With LDA, we obtain for D022-MgAl3 in I4/mmm an average DOS within approximately ±0.2 eV of the Fermi level of 0.382 states/eV per atom and a Fermi velocity averaged over the Fermi surface of 12.19 10⁵ m/s.
Calculations on Fe6InSi in R-3m, #166 with PET-OMat-S (machine-learned potential) yield a bulk elastic modulus of 129 GPa.
With r2SCAN+rVV10, we obtain for CuSiS2Se in C2/m, #12 ((001) plane strained biaxially by +3.6%) an average DOS within approximately ±0.2 eV of the Fermi level of 0.639 states/eV per atom.
Calculations on C10H8N6 in P21, #4 with rVV10 yield a volume per atom of 10.1 A^3/atom. Measurements on it find a volume of 10.59 Å³/atom (172 K, diffraction).